Calculated properties

We ran DFT-PBE on the (11-20) rhombohedral KYS2 surface (R-3m) (4.1 Å thick) and found that its electron affinity (EA) is 2.30 eV. When an Al dopant on a Ge site (AlGe) in monoclinic GeSi2O6 (C2) (1/4 substitution) is calculated with DFT-PBE, the lattice parameter a is 8.900 Å, the b lattice parameter is 5.020 Å, the c lattice constant is 5.589 Å, the average distance from the dopant site to its 4 nearest neighbors is 1.752 Å and the relative change in volume per atom is 1.634 %. We ran SevenNet-l3i5 (machine-learned potential) on the (11-20) trigonal Al3P2As surface (P3m1) (7.8 Å thick) and found that its E_surf is 0.81 J m⁻². We ran DFT-PBE on the (100) orthorhombic Ni3Fe surface (Pmmn) (8.1 Å thick) and found that its average nearest-neighbor distance is 2.462 Å, its film thickness t from the outermost nuclear positions is 6.086 Å and its shortest interatomic distance d_min is 2.457 Å. We ran DFT-r2SCAN on A15 Nb3Pt (Pm-3n) and found that its lattice parameter a is 5.169 Å. In experiments on Nb3Pt (Pm-3n), a = 5.155 Å (A15). When a Fe dopant on a Cr site (FeCr) in hexagonal CrAl5 (P6_322) (1/6 substitution) is calculated with DFT-PBE, the DOS near EF (about ±0.4 eV) is 0.329 states/eV per atom. We ran DFT-PBE on Hf2Zr3N5 (Immm) and found that its DOS near EF (about ±0.4 eV) is 0.302 states/eV per atom. When tetragonal GaAl2N2As (I-4m2) is calculated with PET-OMat-S (machine-learned potential) (remark: without LO-TO splitting), the maximum zone-center phonon frequency (no LO-TO splitting) is 577 1/cm. We ran EAM (force field) on the (010) monoclinic FeCo2Pt surface (C2/m) (7.7 Å thick) and found that its E_surf is 2.57 J m⁻². When tetragonal Cs4RbCa2As3 (I4/mmm) is calculated with PET-MAD-S 1.6+D3(BJ) (machine-learned potential), the average volume per atom is 37.9 A^3/atom. When the (11-20) surface of Mg3ZnO4 (R-3m) (4.5 Å film) is calculated with DFT-PBEsol, the E_surf is 2.23 J m⁻². We ran DFT-PBE on the (110) surface of SiO2 (I-4) (6.3 Å film) and found that its average nearest-neighbor distance is 1.589 Å, its film thickness t from the outermost nuclear positions is 5.834 Å and its shortest interatomic distance d_min is 1.527 Å. When TaNbAsP (Cm) is calculated with DFT-PBEsol, the lattice parameter a is 11.94 Å, the b lattice parameter is 3.363 Å and the c lattice constant is 10.16 Å. When ilmenite cobalt titanate is calculated with DFT-PBEsol, the DOS near EF (about ±0.4 eV) is 0.501 states/eV per atom, the spin polarization near the Fermi level is -96.66 % and the max. atomic spin moment ms is 2.490 Bohr magnetons. Experimentally, it has an ordered moment of 3.08 μB (for Co, at 1.5 K, by neutron diffraction, on a powder). We ran DFT-r2SCAN on the (11-20) trigonal Na2MnN2 surface (P-3m1) (8.9 Å thick) (remark: doubtful: it includes the strain energy of another functional's geometry) and found that its E_surf is 0.06 J m⁻². When the (010) orthorhombic ordered GaAs0.8Sb0.2 surface (Imm2) (10.2 Å thick) is calculated with PBE+D3, the valence band maximum below the vacuum level is 4.56 eV. We ran MACE-MPA-0+D3(BJ) (machine-learned potential) on trigonal ZrPI (P3m1) and found that its average volume per atom is 28.0 A^3/atom. We ran DFT-PBEsol on cubic V4GaS8 (F-43m) and found that its DOS near EF (about ±0.4 eV) is 0.412 states/eV per atom, its spin polarization near the Fermi level is -25.11 % and its max. atomic spin moment ms is 1.215 Bohr magnetons. When V4GaS8 (R3m) is measured, the ordered moment is 0.3 μB (for V, the larger of two sites' moments, at 1.5 K, by neutron diffraction, on a powder). We ran SevenNet-l3i5 (machine-learned potential) on rhombohedral ordered Ga0.5Al0.5Sb (R3m) and found that its average volume per atom is 30.0 A^3/atom. We ran DFT-PBEsol on the (110) CsCl-type HfOs surface (9.1 Å thick) and found that its average nearest-neighbor distance is 2.725 Å, its film thickness t from the outermost nuclear positions is 6.850 Å and its shortest interatomic distance d_min is 2.660 Å. We ran DFT-PBEsol on trigonal TaNbN (P3m1) and found that its C13 is 202.8 GPa, its C33 is 448.1 GPa, its C44 is 120.0 GPa, its Poisson's ratio (Voigt–Reuss–Hill average) is 0.291, its vL (polycrystal) is 6.088 km/s and its transverse sound velocity vt of the polycrystalline aggregate is 3.303 km/s. We ran PW91 on the neutral Al vacancy (VAl) in hexagonal titanium aluminide (TiAl) (P-6m2) (supercell of 36 atoms) and found that its DOS near EF (about ±0.4 eV) is 1.122 states/eV per atom. We ran SCAN on a Sb dopant on a Ge site (SbGe) (site 1 of 5) in monoclinic ordered Ge2.5Si1.5C (Cm) (10% Sb-doped) and found that its DOS near EF (about ±0.4 eV) is 0.102 states/eV per atom. When a 2D sheet of rhombohedral GeBi2Te4 (R-3m) (number of layers: 1) is calculated with r2SCAN+rVV10, the electron affinity (EA) is 4.13 eV. When the neutral Y vacancy (VY) in rhombohedral YInN2 (R-3m) (28-atom supercell, referenced to the pure elements) is calculated with WC (remark: doubtful: it includes the strain energy of another functional's geometry), the energy of formation is 8.55 eV. When a neutral Zr vacancy (site 2 of 3) in ZrSiC2 (P3m1) (36-atom cell) is calculated with DFT-PBEsol, the computed largest energy gap near the Fermi level is 0.516 eV and the computed HOMO-LUMO energy gap ΔEHL is 0.000 eV. When neutral antisite Ti on the Ba sublattice (TiBa) in tetragonal Ba2TiNbO6 (P4/mmm) (supercell of 30 atoms) is calculated with DFT-r2SCAN, the average outward breathing displacement of the defect's nearest neighbours is -0.007 Å and the max. displacement of host atoms is 0.152 Å. When the neutral Ga vacancy (VGa) (site 1 of 5) in trigonal Ga5AlSb6 (P3m1) (supercell of 36 atoms) is calculated with DFT-r2SCAN (remark: doubtful), the total spin magnetic moment of the cell is 1.001 Bohr magnetons. When a Sc dopant on a Sr site (ScSr) (site 1 of 2) in tetragonal Sr3NbTi2O9 (P4/mmm) (1/6 substitution) is calculated with DFT-PBE, the lattice parameter a is 3.975 Å, the c lattice constant is 11.88 Å, the average distance from the dopant site to its 12 nearest neighbors is 2.750 Å and the relative change in volume per atom is -1.241 %. We ran r2SCAN+D3(BJ)-ATM on a 2D sheet of trigonal Hf2ZrSe6 (P-31m) (3L) and found that its energy of cleavage is 0.28 J m⁻². When cubic Ca6SiGeN2 (Fm-3m) is calculated with LAK, the average volume per atom is 22.3 A^3/atom. When the (0001) hcp nickel surface (8.0 Å thick) is calculated with WC (remark: doubtful: it includes the strain energy of another functional's geometry), the E_surf is 2.19 J m⁻². When Ni (Fm-3m) is measured, the mean surface energy is 1.82 J/m².